Calculated properties

compound, symmetry, system, experimental value, functional, remark, result
chalcopyrite ZnSnAs2, -, -, "band gap = 0.7 eV (polycrystal, thermal gap from Arrhenius slope of high-temperature conductivity), band gap = 0.7 eV", HSE06, -, calculated smallest direct gap 0.70 eV; calculated band gap with SOC 0.58 eV
RbInO2, I-42d, -, -, r2SCAN, -, total magnetic moment per atom 0.0 Bohr magnetons per atom
TiMoRe2, Fm-3m, -, -, r2SCAN, -, calculated electronic band gap 0.0 eV
Mo2PdB2, Pmmn, -, -, r2SCAN, -, total magnetic moment per atom 0.0 Bohr magnetons per atom
SnGeS4, Pban, -, -, r2SCAN+rVV10, -, shear elastic modulus 16 GPa; modulus of elasticity 41 GPa
Ba2Pa2O7, Fd-3m, -, -, r2SCAN+rVV10, -, bulk modulus 117 GPa
Ti2NH, I4_1/amd, -, -, r2SCAN, -, mass density 4.89 g/cc; E_coh 5.34 eV per atom; density of states at the Fermi level 0.48 per eV per atom
Er2RuSn2SiTe, P4/nmm, -, -, "a learned potential, on slabs that it relaxed and DFT didn't", -, "mean surface energy γ of the equilibrium morphology (slabs relaxed by ML force field, not by DFT) 0.91 J/m2; Wulff area fraction of the main facet family from slabs relaxed with a machine-learning potential but not with DFT 47 %; flatness of the Wulff polyhedron based on surface slabs relaxed only with a machine-learned force field 2.03; Wulff shape elongation (MLIP-relaxed slabs, no DFT relaxation) 1; equilibrium morphology sphericity (slabs optimised by ML potential, not by DFT) 0.84"
Si2PNCl2, P3, substitutional sulfur on the chlorine site, -, "the study of a defect (r2SCAN+rVV10, along one configuration coordinate)", -, width of the acceptor-related luminescence band at room temperature 0.46 eV; Huang–Rhys parameter S of the defect center 10.2
MgF2, P-31m, "ion: F, by: vacancy, directions: 1", -, "a search for hops corrected in HSE06 (with a learned potential, which alone relaxed some or all structures)", -, HSE06 hybrid-functional diffusion barrier of fluorine vacancies along the easiest route 0.76 eV
CrSiTeO8, P2_1/c, -, -, r2SCAN+rVV10, -, formation energy per atom -1.8 eV per atom
Ba2MgH6, Fm-3m, Cs on Ba's site, -, "the study of a defect (r2SCAN+rVV10, against HSE06's band edges)", -, dopant defect formation energy with EF at the centre of the gap 1.40 eV
TlCuS, Cmcm, -, -, r2SCAN+rVV10, -, average volume per atom 24 Å3/atom
ordered Ge0.75Si0.25 (10-12) surface, P3m1, -, -, r2SCAN+rVV10, may be polar, surface energy per unit area 1.4 J/m2
Zr2FeH5, P4/ncc, compare: mixture, -, BEEF-vdW, -, DFT formation energy E_form (BEEF-vdW) -0.309 eV per atom; σ(ΔEf) over the BEEF-vdW ensemble 0.080 eV per atom; spread in the energy relative to the mixture of competing phases 20 meV atom⁻¹; ensemble fraction with E < E(competing-phase mixture) 1 %
RbInTe2, C2/c, (11-2) surface, -, r2SCAN+rVV10, -, surface energy per unit area 0.3 J/m2
RbHgF3, Pnma, -, -, "HSE06 (on a learned potential's structures, which DFT didn't relax again where its forces were small, with any size correction from that potential's own relaxations, and in HSE06's lattice)", here with no correction for the supercell's size, Em(V_F) for 3D percolation (HSE06) 0.79 eV
Lu2MgGeO6, P2_1/c, -, -, HSE06, -, average volume per atom 11 Å3/atom
D022 TiAl3, I4/mmm, (112) surface, -, the study of adsorption in HSE06+D4 (starting from r2SCAN's structures), -, adsorption energy ΔE_H calculated with HSE06+D4 -0.73 eV; adsorption energy ΔE_N calculated with HSE06+D4 -1.66 eV; hydrogen adsorption energy minus nitrogen adsorption energy using HSE06 with the D4 dispersion correction 0.93 eV
LaFeOsSi2, I-4m2, no spin, -, r2SCAN, -, calculated electronic band gap 0.0 eV
Li2Mg3Ni2AlO8, P-1, -, -, r2SCAN+U, -, mass density 4.24 g/cc; energy relative to competing phases 15 meV atom⁻¹
ordered Mg0.4Cd0.2Zn0.4S, C2, -, -, r2SCAN, -, bulk modulus 67 GPa
B2AsP (10-12) surface, P3m1, -, -, r2SCAN+rVV10, may be polar, surface energy per unit area 2.1 J/m2
Hf2CS2, P-3m1, -, -, r2SCAN, -, average volume per atom 19 Å3/atom